Calculated properties

PBEsol predicts that Ta3GeSi5 (C2) has a lowest optical-branch frequency at the BZ center (negative for an imaginary mode) of 100.0 1/cm.
PBEsol gives MgPb4S4Se (Imm2) a calculated direct gap Eg,dir of 0.585 eV.
PBEsol predicts that a neutral Co-on-Ni antisite in Co2Pt3Ni (P-3) (36-atom cell, from the pure elements) has a formation energy of -0.01 eV.
EV93 gives a (010)-oriented Ba2PdPH surface (P21/m) (t_film = 6.6 Å) a VBM depth below vacuum of 2.29 eV.
r2SCAN+D3(BJ) gives a freestanding sheet of Hf2TaSe6 (R-3) (number of layers: 4) a cleavage energy Ecl of 0.41 J/m².
PBEsol predicts that Sn substituting for Sb in CsRbCd2Sb2 (P-3m1) (1 in 8) (remark: doubtful: the moment doesn't fit the electron count, so bands are partly filled on this k-mesh) has a M_tot per cell of 0.554 μB and a largest on-site spin moment of 0.129 μB.
r2SCAN predicts that Tl2HgBr4 (C2/m) has a mean atomic volume of 34.9 A^3/atom.
PET-OMat-S (machine-learned potential) gives Sr2ZnPAs (Cmc21) (remark: without LO-TO splitting) a highest optical phonon frequency at Γ of 248 1/cm.
rev-vdW-DF2 gives LiH3SO (C2/m) a direction-averaged hole mass mh (harmonic mean) of 1.666 m_e.
HSE06 predicts that a neutral zinc vacancy defect (VZn) in Mg3Cu2Zn2P4 (P-3m1) (supercell size: 33 atoms, reference: pure elements) (remark: doubtful: it includes the strain energy of another functional's geometry) has a formation energy of 1.18 eV.
SevenNet-0 (machine-learned potential) gives a (001)-oriented RbBeF3 surface (P212121) (t_film = 12.5 Å) a surface formation energy of 0.16 J/m².
r2SCAN predicts that iron(III) vanadate (FeVO4) (I-4m2) has a largest on-site spin moment of 3.793 μB. Experiment gives FeVO4 (P-1) an ordered moment of 4.51 μB (for Fe, the largest of three sites, along the ellipse's major axis, at 2 K, by neutron diffraction).
r2SCAN gives a (11-20)-oriented GdCuO2 surface (R-3m) (t_film = 3.6 Å) a VBM depth below vacuum of 4.61 eV.
PBEsol predicts that NiCuZnAl (P4mm) has an electronic density of states near the Fermi level (within about 0.2 eV) of 0.339 states/eV per atom, a Fermi-surface average of vF of 8.080 10⁵ m/s, an isotropic shear modulus μ (Hill approximation) of 53.54 GPa, an isotropic Young's modulus in the Voigt–Reuss–Hill (VRH) scheme of 143.7 GPa, a second-order elastic constant C11 of 175.5 GPa and a second-order elastic constant C12 of 143.2 GPa.
r2SCAN gives a (100)-oriented Ti2WGe2 surface (P4/mbm) (t_film = 13.2 Å) a calculated energy band gap of 0.00 eV.
MS0 predicts that BaSr (P-3m1) (remark: doubtful: it includes the strain energy of another functional's geometry) has a formation energy of 0.03 eV per atom.